Simulation summary

titanium yttrium nitride (Ti₂YN) (P6₃/mmc) | PET-OMat-S (machine-learned potential) | lowest zone-center optical phonon frequency (negative if imaginary) 32.28 cm⁻¹
Hf2VTiN4 (I4/mmm) | PET-OMat-S (machine-learned potential) (remark: not the ground state) | lowest zone-center optical phonon frequency (negative if imaginary) -25.73 cm⁻¹
Al₃PAs₂ (I4̄m2) | DFT (PBE) | lowest zone-center optical phonon frequency (negative if imaginary) 93.72 cm⁻¹
lanthanum ruthenium carbide (LaRuC) (P4/nmm) | PET-MAD-S 1.6 (machine-learned potential) | lowest zone-center optical phonon frequency (negative if imaginary) 69.30 cm⁻¹
InAlPAs (P3m1), +1.2% biaxial strain in the (0001) plane | DFT (PBEsol) | lowest zone-center optical phonon frequency (negative if imaginary) 59.34 cm⁻¹ | average lattice thermal conductivity at 300 K 29.71 W m⁻¹ K⁻¹ | in-plane (⊥ c) lattice thermal conductivity at 300 K 31.84 W m⁻¹ K⁻¹ | κ_ph ∥ c at 300 K 25.44 W m⁻¹ K⁻¹ | directionally averaged lattice thermal conductivity at 300 K without isotope scattering 29.79 W m⁻¹ K⁻¹
rhombohedral LaAlO3 (R-3c), at 2 GPa | DFT (PBEsol) | lowest zone-center optical phonon frequency (negative if imaginary) 28.06 cm⁻¹ | average lattice thermal conductivity at 300 K 8.221 W m⁻¹ K⁻¹ | in-plane (⊥ c) lattice thermal conductivity at 300 K 7.526 W m⁻¹ K⁻¹ | κ_ph ∥ c at 300 K 9.611 W m⁻¹ K⁻¹ | directionally averaged lattice thermal conductivity at 300 K without isotope scattering 8.229 W m⁻¹ K⁻¹; vs measured: LaAlO3 (R-3c) at ambient pressure: thermal conductivity 11.5 W/(m K) (295 K, dc heated bar), thermal conductivity 32 W/(m K) (single crystal, substrate at superconducting YBCO bolometer operating temperature)
RuWN (P4/nmm) | DFT (PBEsol) | lowest zone-center optical phonon frequency (negative if imaginary) 83.10 cm⁻¹
GaAlP2 (P3m1), at 2 GPa | DFT (PBEsol) | lowest zone-center optical phonon frequency (negative if imaginary) 82.70 cm⁻¹ | average lattice thermal conductivity at 300 K 51.68 W m⁻¹ K⁻¹ | in-plane (⊥ c) lattice thermal conductivity at 300 K 55.85 W m⁻¹ K⁻¹ | κ_ph ∥ c at 300 K 43.34 W m⁻¹ K⁻¹ | directionally averaged lattice thermal conductivity at 300 K without isotope scattering 52.99 W m⁻¹ K⁻¹